Calculations on TaIrSi2 in Pmc21 with GGA-PBEsol (remark: without LO-TO splitting) yield a top zone-centre optical mode of 488 cm⁻¹.
Calculations on Zr2Si2TeSe in P4mm (+1% biaxial strain in the (110) plane) with HSE (remark: without LO-TO splitting) yield a top zone-centre optical mode of 347 cm⁻¹.
With HSE, we obtain for InVO4 in Cmcm (remark: without LO-TO splitting) a top zone-centre optical mode of 978 cm⁻¹. When it is measured, the highest zone-centre phonon is 918 cm⁻¹ (Raman).
With HSE, we obtain for NaBiHf2O6 in Imm2 (+1% uniaxial strain along [001]) (remark: without LO-TO splitting) a top zone-centre optical mode of 803 cm⁻¹.
Calculations on rhombohedral ordered InP0.25Sb0.75 in R3m (-4.5% equibiaxial strain in (0001), other strain components zero) with r²SCAN (remark: without LO-TO splitting) yield a top zone-centre optical mode of 324 cm⁻¹.
Calculations on triclinic Ag2AlAsS4 in P1 ((001) plane strained biaxially by +0.8%) with GGA-PBEsol (remark: without LO-TO splitting) yield a top zone-centre optical mode of 462 cm⁻¹.
Calculations on CuSeO3 in P-1 (on the lattice of AgSeO3) with rVV10 (remark: without LO-TO splitting) yield a top zone-centre optical mode of 695 cm⁻¹.
Calculations on YAlIn2N4 in P-42m with PET-OMat-S (machine-learned potential) (remark: without LO-TO splitting) yield a top zone-centre optical mode of 620 cm⁻¹.
Calculations on Zn5CdS2Se4 in P1 with GGA-PBEsol (remark: without LO-TO splitting) yield a top zone-centre optical mode of 313 cm⁻¹.
With PET-OMAD-S (machine-learned potential), we obtain for rhombohedral B4PSb3 in R3m (remark: without LO-TO splitting) a top zone-centre optical mode of 737 cm⁻¹.
With MACE-MPA-0 (machine-learned potential), we obtain for tetragonal Mg2NbAg3 in P4/mmm (remark: without LO-TO splitting) a top zone-centre optical mode of 208 cm⁻¹.
With GGA-PBEsol, we obtain for rock-salt caesium fluoride in Fm-3m (+0.8% [001] uniaxial strain) (remark: without LO-TO splitting) a top zone-centre optical mode of 120 cm⁻¹. Measurements on CsF (Fm-3m) find a highest zone-centre phonon of 127 cm⁻¹ (film, far-infrared transmission).
With r2SCAN+D3(BJ), we obtain for CrIrSe in Cmcm (remark: without LO-TO splitting) a top zone-centre optical mode of 345 cm⁻¹.
Calculations on tetragonal TaVMn4Ga2 in I4/mmm with r²SCAN (remark: doubtful; without LO-TO splitting) yield a top zone-centre optical mode of 271 cm⁻¹.
With GGA-PBEsol, we obtain for rhombohedral In4NP2As in R3m (remark: without LO-TO splitting) a top zone-centre optical mode of 488 cm⁻¹.
Calculations on tetragonal ScHfAl in P4/nmm with PET-OMat-S (machine-learned potential) (remark: without LO-TO splitting) yield a top zone-centre optical mode of 264 cm⁻¹.
With rVV10, we obtain for hexagonal YHCl2 in P63/mmc (with the lattice vectors of LaHCl2) (remark: without LO-TO splitting) a top zone-centre optical mode of 880 cm⁻¹.
With GGA-PBEsol, we obtain for tetragonal RuPt in P4/nmm (remark: without LO-TO splitting) a top zone-centre optical mode of 238 cm⁻¹.
With GGA-PBEsol, we obtain for BaCaO2 in P4/mmm (remark: without LO-TO splitting) a top zone-centre optical mode of 357 cm⁻¹.
With DFT-LDA, we obtain for cubic LiLuNiSn in F-43m ((001) plane strained biaxially by -2%) (remark: without LO-TO splitting) a top zone-centre optical mode of 408 cm⁻¹.
With BEEF-vdW, we obtain for tetragonal MgCd2Sn in P4/mmm (remark: without LO-TO splitting) a top zone-centre optical mode of 176 cm⁻¹.
Calculations on CoSe in P63/mmc with r²SCAN (remark: without LO-TO splitting) yield a top zone-centre optical mode of 210 cm⁻¹.
Calculations on monoclinic ordered Hg0.5Zn0.5Se0.75Te0.25 in Cm with Stillinger-Weber (force field) (remark: without LO-TO splitting) yield a top zone-centre optical mode of 305 cm⁻¹.
Calculations on cubic HfCuRhIn in F-43m with WC (remark: without LO-TO splitting) yield a top zone-centre optical mode of 177 cm⁻¹.